Simulation summary

Compound	Symmetry	Case	Method	Remark	Result	lab value
CGa<sub>3</sub>N<sub>3</sub>Si	P3m1, trigonal	temperature: 300	Boltzmann equation in r2SCAN	-	directionally averaged lattice thermal conductivity κ<sub>L</sub> at 300 K from the r2SCAN phonon BTE 159.60 W m-1 K-1; lattice thermal conductivity along the least conductive direction at 300 K (r2SCAN) 119.8 W m-1 K-1; max-to-min anisotropy ratio of the phonon thermal conductivity at 300 K from r²SCAN BTE calculations 1.50; average frequency-normalised phonon linewidth at 300 K (Boltzmann transport, r2SCAN) 0.20 %; Wigner coherence term as a fraction of the total lattice thermal conductivity at 300 K (r2SCAN, Boltzmann transport) 0.00 %	-
zinc telluride	-	temperature: 300, grain: 20	Boltzmann equation in r2SCAN	-	directionally averaged lattice thermal conductivity κ<sub>L</sub> at 300 K from the r2SCAN phonon BTE 19.11 W m-1 K-1; 300 K lattice thermal conductivity (LTC) in the lowest-κ direction from r2SCAN Boltzmann transport calculations 19.11 W m-1 K-1; max-to-min anisotropy ratio of the phonon thermal conductivity at 300 K from r²SCAN BTE calculations 1.00; average frequency-normalised phonon linewidth at 300 K (Boltzmann transport, r2SCAN) 1.01 %; Wigner coherence term as a fraction of the total lattice thermal conductivity at 300 K (r2SCAN, Boltzmann transport) 0.66 %; direction-averaged κ<sub>L</sub> (r2SCAN, 300 K, 20 nm grains) 3.07 W m-1 K-1	thermal conductivity 0.18 W/(cm K) (300 K, lattice part)
O<sub>4</sub>SnZr	P2/c, monoclinic	temperature: 300	Boltzmann equation in r2SCAN	-	directionally averaged lattice thermal conductivity κ<sub>L</sub> at 300 K from the r2SCAN phonon BTE 12.47 W m-1 K-1; lattice thermal conductivity along the least conductive direction at 300 K (r2SCAN) 10.37 W m-1 K-1; max-to-min anisotropy ratio of the phonon thermal conductivity at 300 K from r²SCAN BTE calculations 1.35; average frequency-normalised phonon linewidth at 300 K (Boltzmann transport, r2SCAN) 1.33 %; Wigner coherence term as a fraction of the total lattice thermal conductivity at 300 K (r2SCAN, Boltzmann transport) 3.06 %	-
S<sub>2</sub>TeY<sub>2</sub>	Pnma, orthorhombic	temperature: 300	Boltzmann equation in r2SCAN	-	directionally averaged lattice thermal conductivity κ<sub>L</sub> at 300 K from the r2SCAN phonon BTE 1.83 W m-1 K-1; lattice thermal conductivity along the least conductive direction at 300 K (r2SCAN) 1.26 W m-1 K-1; κ<sub>ph</sub> anisotropy (most conductive over least conductive direction) at T = 300 K in r2SCAN 2.18; r2SCAN average phonon linewidth-to-frequency ratio at 300 K 2.3 %; Wigner coherence term as a fraction of the total lattice thermal conductivity at 300 K (r2SCAN, Boltzmann transport) 12.16 %	-
InS<sub>3</sub>Sc	Fddd, orthorhombic	temperature: 300	Boltzmann equation in r2SCAN	-	directionally averaged lattice thermal conductivity κ<sub>L</sub> at 300 K from the r2SCAN phonon BTE 2.20 W m-1 K-1; 300 K lattice thermal conductivity (LTC) in the lowest-κ direction from r2SCAN Boltzmann transport calculations 1.63 W m-1 K-1; max-to-min anisotropy ratio of the phonon thermal conductivity at 300 K from r²SCAN BTE calculations 1.65; r2SCAN average phonon linewidth-to-frequency ratio at 300 K 3.7 %; relative coherence contribution to the lattice thermal conductivity at 300 K (r2SCAN) 14.58 %	-
GeInTe<sub>3</sub>	R-3, rhombohedral	temperature: 300	Boltzmann equation in r2SCAN+rVV10	-	directionally averaged lattice thermal conductivity κ<sub>L</sub> at 300 K from the r2SCAN phonon BTE 1.72 W m-1 K-1; 300 K lattice thermal conductivity (LTC) in the lowest-κ direction from r2SCAN Boltzmann transport calculations 0.70 W m-1 K-1; max-to-min anisotropy ratio of the phonon thermal conductivity at 300 K from r²SCAN BTE calculations 3.19; mean relative phonon linewidth at 300 K (dispersion-corrected r2SCAN) 2.6 %; wave-like tunneling fraction of the lattice thermal conductivity at 300 K from r2SCAN with van der Waals corrections 5.98 %	thermal conductivity 1.083 W/(m K) (polycrystal, 300 K, less the electrons' part, total conductivity less the Wiedemann-Franz electronic part)
Mg<sub>3</sub>Se<sub>2</sub>Te	Cmc2<sub>1</sub>, orthorhombic	temperature: 300	Boltzmann equation in r2SCAN+rVV10	-	directionally averaged lattice thermal conductivity κ<sub>L</sub> at 300 K from the r2SCAN phonon BTE 8.89 W m-1 K-1; 300 K lattice thermal conductivity (LTC) in the lowest-κ direction from r2SCAN Boltzmann transport calculations 7.88 W m-1 K-1; max-to-min anisotropy ratio of the phonon thermal conductivity at 300 K from r²SCAN BTE calculations 1.31; average frequency-normalised phonon linewidth at 300 K (Boltzmann transport, r2SCAN) 0.82 %; Wigner coherence term as a fraction of the total lattice thermal conductivity at 300 K (r2SCAN, Boltzmann transport) 1.13 %	-
HfO<sub>6</sub>Si<sub>2</sub>	P4<sub>2</sub>/mnm, tetragonal	temperature: 300, grain: 20	Boltzmann equation in r2SCAN	-	directionally averaged lattice thermal conductivity κ<sub>L</sub> at 300 K from the r2SCAN phonon BTE 8.22 W m-1 K-1; 300 K lattice thermal conductivity (LTC) in the lowest-κ direction from r2SCAN Boltzmann transport calculations 7.98 W m-1 K-1; max-to-min anisotropy ratio of the phonon thermal conductivity at 300 K from r²SCAN BTE calculations 1.09; average frequency-normalised phonon linewidth at 300 K (Boltzmann transport, r2SCAN) 2.41 %; Wigner coherence term as a fraction of the total lattice thermal conductivity at 300 K (r2SCAN, Boltzmann transport) 10.04 %; direction-averaged κ<sub>L</sub> (r2SCAN, 300 K, 20 nm grains) 4.56 W m-1 K-1	-
pseudobrookite-type O<sub>5</sub>Sc<sub>2</sub>Ti	-	temperature: 300	Boltzmann equation in r2SCAN	-	directionally averaged lattice thermal conductivity κ<sub>L</sub> at 300 K from the r2SCAN phonon BTE 9.25 W m-1 K-1; lattice thermal conductivity along the least conductive direction at 300 K (r2SCAN) 8.32 W m-1 K-1; κ<sub>ph</sub> anisotropy (most conductive over least conductive direction) at T = 300 K in r2SCAN 1.18; r2SCAN average phonon linewidth-to-frequency ratio at 300 K 2.5 %; Wigner coherence term as a fraction of the total lattice thermal conductivity at 300 K (r2SCAN, Boltzmann transport) 7.54 %	-
MgSe<sub>3</sub>Zn<sub>2</sub>	Cmc2<sub>1</sub>, orthorhombic	temperature: 300	Boltzmann equation in r2SCAN+rVV10	-	directionally averaged lattice thermal conductivity κ<sub>L</sub> at 300 K from the r2SCAN phonon BTE 11.80 W m-1 K-1; 300 K lattice thermal conductivity (LTC) in the lowest-κ direction from r2SCAN Boltzmann transport calculations 10.89 W m-1 K-1; max-to-min anisotropy ratio of the phonon thermal conductivity at 300 K from r²SCAN BTE calculations 1.19; average frequency-normalised phonon linewidth at 300 K (Boltzmann transport, r2SCAN) 0.93 %; Wigner coherence term as a fraction of the total lattice thermal conductivity at 300 K (r2SCAN, Boltzmann transport) 1.08 %	MgSe3Zn2 (alloy, P63mc): thermal conductivity 2.287 W/(m K) (295 K, photopyroelectric calorimetry)
Al<sub>2</sub>GeMgN<sub>4</sub>	Pmn2<sub>1</sub>, orthorhombic	temperature: 300	Boltzmann equation in r2SCAN	-	directionally averaged lattice thermal conductivity κ<sub>L</sub> at 300 K from the r2SCAN phonon BTE 88.58 W m-1 K-1; 300 K lattice thermal conductivity (LTC) in the lowest-κ direction from r2SCAN Boltzmann transport calculations 83.59 W m-1 K-1; max-to-min anisotropy ratio of the phonon thermal conductivity at 300 K from r²SCAN BTE calculations 1.10; r2SCAN average phonon linewidth-to-frequency ratio at 300 K 0.3 %; Wigner coherence term as a fraction of the total lattice thermal conductivity at 300 K (r2SCAN, Boltzmann transport) 0.00 %	-
Cu<sub>2</sub>In<sub>2</sub>S<sub>6</sub>Si	C2, monoclinic	temperature: 300	Boltzmann equation in r2SCAN	-	directionally averaged lattice thermal conductivity κ<sub>L</sub> at 300 K from the r2SCAN phonon BTE 6.08 W m-1 K-1; 300 K lattice thermal conductivity (LTC) in the lowest-κ direction from r2SCAN Boltzmann transport calculations 5.81 W m-1 K-1; max-to-min anisotropy ratio of the phonon thermal conductivity at 300 K from r²SCAN BTE calculations 1.13; average frequency-normalised phonon linewidth at 300 K (Boltzmann transport, r2SCAN) 2.72 %; Wigner coherence term as a fraction of the total lattice thermal conductivity at 300 K (r2SCAN, Boltzmann transport) 1.83 %	-
MgS<sub>2</sub>Zn	Pna2<sub>1</sub>, orthorhombic	temperature: 300	Boltzmann equation in r2SCAN	-	directionally averaged lattice thermal conductivity κ<sub>L</sub> at 300 K from the r2SCAN phonon BTE 12.60 W m-1 K-1; 300 K lattice thermal conductivity (LTC) in the lowest-κ direction from r2SCAN Boltzmann transport calculations 11.70 W m-1 K-1; max-to-min anisotropy ratio of the phonon thermal conductivity at 300 K from r²SCAN BTE calculations 1.18; r2SCAN average phonon linewidth-to-frequency ratio at 300 K 1.0 %; Wigner coherence term as a fraction of the total lattice thermal conductivity at 300 K (r2SCAN, Boltzmann transport) 1.34 %	-
Sr3Ga2O6	Pbcn	temperature: 300	Boltzmann equation in r2SCAN	-	directionally averaged lattice thermal conductivity κ<sub>L</sub> at 300 K from the r2SCAN phonon BTE 1.28 W m-1 K-1; 300 K lattice thermal conductivity (LTC) in the lowest-κ direction from r2SCAN Boltzmann transport calculations 0.93 W m-1 K-1; max-to-min anisotropy ratio of the phonon thermal conductivity at 300 K from r²SCAN BTE calculations 1.62; r2SCAN average phonon linewidth-to-frequency ratio at 300 K 6.5 %	-
OV<sub>8</sub>	I4/mmm, tetragonal	temperature: 300	Boltzmann equation in r2SCAN	without scattering by electrons; metallic, and in good metals electrons carry most of the heat; the lattice part leaves out scattering by electrons, so may be too high	directionally averaged lattice thermal conductivity κ<sub>L</sub> at 300 K from the r2SCAN phonon BTE 43.05 W m-1 K-1; lattice thermal conductivity along the least conductive direction at 300 K (r2SCAN) 41.35 W m-1 K-1; max-to-min anisotropy ratio of the phonon thermal conductivity at 300 K from r²SCAN BTE calculations 1.06	-
Ga<sub>2</sub>O<sub>7</sub>Si<sub>2</sub>	P-1, triclinic	temperature: 300	Boltzmann equation in r2SCAN	-	directionally averaged lattice thermal conductivity κ<sub>L</sub> at 300 K from the r2SCAN phonon BTE 14.13 W m-1 K-1; lattice thermal conductivity along the least conductive direction at 300 K (r2SCAN) 11.04 W m-1 K-1; max-to-min anisotropy ratio of the phonon thermal conductivity at 300 K from r²SCAN BTE calculations 1.50; average frequency-normalised phonon linewidth at 300 K (Boltzmann transport, r2SCAN) 1.47 %; Wigner coherence term as a fraction of the total lattice thermal conductivity at 300 K (r2SCAN, Boltzmann transport) 1.95 %	-